{"formula": "TaNbN2", "sg": "P-6m2", "xc": "PET-OMat-S (machine-learned potential)", "remark": "without LO-TO splitting", "top zone-centre optical mode [cm^-1]": 514}
{"formula": "MnZn", "sg": "Pm-3m, #221", "experiment": "volume = 14.47 Å³/atom (diffraction)", "xc": "WC", "average volume per atom [Å3/atom]": 12.7}
{"formula": "magnesium silicon nitride", "sg": "R-3m, #166", "xc": "PBE+D3(BJ)", "remark": "doubtful: it includes the strain energy of another functional's geometry", "ΔH_f [eV atom⁻¹]": -1.09}
{"formula": "MoSi6W2", "sg": "C222, #21", "case": "(001) biaxial strain, ε = +2%", "xc": "DFT (PBEsol)", "a-axis lattice constant [Å]": 4.671, "b [Å]": 8.100, "c [Å]": 6.517, "D_calc [g/cm³]": 8.515, "mean nearest-neighbour (NN) spacing [Å]": 2.548, "min. W–1NN distance [Å]": 2.565}
{"formula": "WMoSiN", "sg": "Pmm2", "xc": "DFT (PBE)", "a-axis lattice constant [Å]": 2.809, "b [Å]": 2.985, "c [Å]": 6.161, "D_calc [g/cm³]": 10.35, "mean nearest-neighbour (NN) spacing [Å]": 2.275}
{"formula": "Mo2Nb2S7Se", "sg": "P3m1, #156", "xc": "PBE+D3(BJ)", "average volume per atom [Å3/atom]": 18.2}
{"formula": "Co3GeIrSi3", "sg": "R3, #146", "case": "at a pressure of 10 GPa", "xc": "SevenNet-l3i5 (machine-learned potential)", "lowest optical-branch frequency at the BZ center (negative for an imaginary mode) [cm^-1]": 119.0}
{"formula": "Si2Sn", "sg": "P-3m1, #164", "xc": "DFT (PBE)", "bulk modulus B_0 [GPa]": 63}
{"formula": "CdHfO2Se", "sg": "P4/mmm, #123", "xc": "PET-OMat-S (machine-learned potential)", "VRH shear modulus G [GPa]": 49.83, "isotropic Young's modulus in the Voigt–Reuss–Hill (VRH) scheme [GPa]": 128.0, "elastic constant C11 [GPa]": 344.4, "elastic constant C12 [GPa]": 76.83, "elastic constant C13 [GPa]": 21.76, "elastic constant C33 [GPa]": 110.4}
{"formula": "InO8Sc3Zn2", "sg": "R-3m, #166", "xc": "SCAN", "conduction-band effective mass [m_0]": 0.36}
{"formula": "molybdenum sulfoselenide", "sg": "C2/m, #12", "case": "(100) biaxial strain, ε = -2%", "xc": "GFN1-xTB (tight binding)", "remark": "doubtful: it relaxed to a cell whose proportions differ from the given one's by over 8%", "strain energy [meV/atom]": 8.291, "average in-plane normal stress (+ tensile, − compressive) [GPa]": -3.608}
{"formula": "Sc8P3I3", "sg": "C2/m", "case": "-1% uniaxial strain along [001]", "xc": "DFT (PBE)", "distance from Sc to its farthest first-shell neighbor [Å]": 3.310, "mean transverse strain ε_trans [%]": 0.264}